Simulation summary

Crystal & Space group & Case & observed & Functional & Remark & Result \\
\hline
MgSnS2 & - & sheet, +4% uniaxial strain along a shortest lattice vector, other dimensions held & - & LDA & - & me* 0.28 m_e \\
NiPdAu₂Si₄ & Pm, #6 & - & - & SCAN & doubtful: it includes the strain energy of another functional's geometry & E_f -0.21 eV per atom \\
rutile GeO2 & P42/mnm & +1.5% uniaxial strain along [110] & unstrained GeO2 (P42/mnm): volume = 9.20 Å³/atom (diffraction) & PBE & - & V/N 9.9 Å³ per atom \\
chromium diselenide & P6₃/mmc, #194 & -2% biaxial strain in the (0001) plane & CrSe2 (1H (trigonal prismatic) monolayer, P63/mmc): band gap = 0.75 eV (monolayer, film, nanostructure, scanning tunneling spectroscopy) & PBE0 & - & computed lowest direct band-gap energy E_dir 2.053 eV \\
Nb₅C₆ & P6₃/mcm, #193 & - & - & LDA & - & DOS near EF (about ±0.4 eV) 0.319 states/eV per atom \\
Zn₂SSe & P3m1, #156 & +1.6% biaxial strain in the (0001) plane, other dimensions held & - & PBEsol & - & me* 0.13 m_e \\
InSbSe2Te & R3m & -1% biaxial strain in the (0001) plane & - & MACE-MPA-0+D3(BJ) (machine-learned potential) & - & lowest ω_opt(Γ) (< 0 if imaginary) 43.93 cm⁻¹ \\
SiGe & R3̄m, #166 & - & Si0.5Ge0.5 (diamond-type random alloy, Fd-3m): highest zone-centre phonon = 490 cm⁻¹ (film, 300 K, Raman scattering) & GFN1-xTB (tight binding) & without LO-TO splitting & highest optical phonon frequency at Γ 436 cm⁻¹ \\
NbTaAg₂O₆ & C2, #5 & on the lattice of Na2TaNbO6 & - & PBE & - & computed lowest direct band-gap energy E_dir 2.089 eV \\
VHf₂Sc & Pmm2, #25 & - & - & PET-OMat-S (machine-learned potential) & - & B0 78 GPa \\
bct tin & I4/mmm, #139 & - & - & PBE+SOC & - & DOS near EF (about ±0.2 eV) 0.524 states/eV per atom; mean Fermi velocity ⟨vF⟩ 15.05 10⁵ m/s \\
MnCaSi & P4/nmm, #129 & - & ordered moment = 3.3 μB (for Mn, roughly, by neutron diffraction) & PW91 & - & DOS near EF (about ±0.2 eV) 0.740 states/eV per atom; spin polarisation near the Fermi level -13.09 %; maximum spin magnetic moment on a single atom 2.086 μB \\
zinc telluride & P6₄22, #181 & - & ZnTe (F-43m): volume = 28.08 Å³/atom (diffraction) & bond-order (force field) & doubtful: it relaxed to a cell whose proportions differ from the given one's by over 8% & V/N 24.6 Å³ per atom \\
LiCu3 & I4/mmm & -0.5% biaxial strain in the (110) plane & - & PBEsol & - & DOS near EF (about ±0.2 eV) 0.310 states/eV per atom; mean Fermi velocity ⟨vF⟩ 8.831 10⁵ m/s \\
Ti₃NbHf₂C₆ & C2/m, #12 & - & - & PBE & - & DOS near EF (about ±0.4 eV) 0.212 states/eV per atom \\
Al₂InScN₄ & P3m1, #156 & at 3 GPa & - & PBEsol & - & lattice parameter along the a axis 3.288 Å; c 10.57 Å; volumetric mass density 4.525 g/cm3; mean distance to the closest neighbouring atom 1.954 Å; shortest center-to-vertex distance in the In coordination polyhedron 2.083 Å; longest In–neighbour distance in the first coordination sphere 2.188 Å \\
Ga₃PAs₂ & P6₃mc, #186 & - & - & PBEsol & - & lattice parameter along the a axis 3.937 Å; c 19.48 Å; volumetric mass density 4.953 g/cm3; mean distance to the closest neighbouring atom 2.402 Å \\
In₂PSb & R3̄m, #166 & - & - & PET-OMat-S (machine-learned potential) & - & lowest ω_opt(Γ) (< 0 if imaginary) 60.29 cm⁻¹ \\
MgZn4O5 & Cm & - & - & r2SCAN & - & lattice parameter along the a axis 10.69 Å; unit cell dimension b 3.231 Å; c 7.893 Å; volumetric mass density 5.127 g/cm3; mean distance to the closest neighbouring atom 1.968 Å; β (conventional cell) 119.7 deg \\
Si₅C₃ & R3m, #160 & at 3 GPa & - & GFN1-xTB (tight binding) & doubtful: it relaxed to a cell whose proportions differ from the given one's by over 8% & DOS near EF (about ±0.2 eV) 0.306 states/eV per atom \\
tellurium & Pm3̄m, #221 & - & Te (P3121): bulk modulus = 24 GPa & PET-MAD-S 1.6 (machine-learned potential) & - & B0 48 GPa \\
MgZn2-type Zn₂Ti & - & -3% biaxial strain in the (0001) plane & - & PBEsol & - & (0001) out-of-plane strain 1.956 % \\
Zn₂CdS₂Te & P3m1, #156 & -1% biaxial strain in the (11-20) plane & - & PBEsol & - & lattice parameter along the a axis 4.024 Å; c 19.94 Å; volumetric mass density 5.113 g/cm3; mean distance to the closest neighbouring atom 2.418 Å; shortest center-to-vertex distance in the Cd coordination polyhedron 2.497 Å; longest Cd–neighbour distance in the first coordination sphere 2.733 Å \\
titanium monosilicide & Cmmm, #65 & - & - & LAK & - & DOS near EF (about ±0.2 eV) 0.534 states/eV per atom; mean Fermi velocity ⟨vF⟩ 4.894 10⁵ m/s \\
Al₄RhIr₃ & Im3̄m, #229 & - & - & PET-OMat-S (machine-learned potential) & - & V/N 13.7 Å³ per atom \\
barium aluminum tantalate & Fm3̄m, #225 & - & - & RPBE & - & me* 0.90 m_e \\
rhombohedral antimony triiodide & - & +3% biaxial strain in the (0001) plane & unstrained SbI3 (R-3): band gap = 2.1 eV (single crystal, 295 K, optical absorption) & HSE06@PBE & - & computed band-gap energy 2.52 eV \\
CuCoSi₂ & Pmc2₁, #26 & +2% biaxial strain in the (001) plane, other dimensions held & - & PBE & - & DOS near EF (about ±0.2 eV) 0.327 states/eV per atom \\
InGaP2 & P3m1 & +1.5% shear strain between [11-20] and [1-100] & - & PBEsol & - & strain energy 0.620 meV/atom; shear stress 0.590 GPa \\
In3GaSe4 & P3m1 & - & - & MACE-MPA-0+D3(BJ) (machine-learned potential) & - & B0 31 GPa \\
VCr₄CuS₈ & F4̄3m, #216 & +3% biaxial strain in the (001) plane & - & PBE & not the ground state & V/N 18.1 Å³ per atom \\
CuPt-ordered AlInP₂ & R3m, #160 & - & Al0.5In0.5P (alloy, F-43m): smallest direct gap = 2.61 eV (film, 6e+17 carriers per cm³, p-type cladding layer in laser structure, photoreflectance) & mBJ & - & computed band-gap energy 2.11 eV \\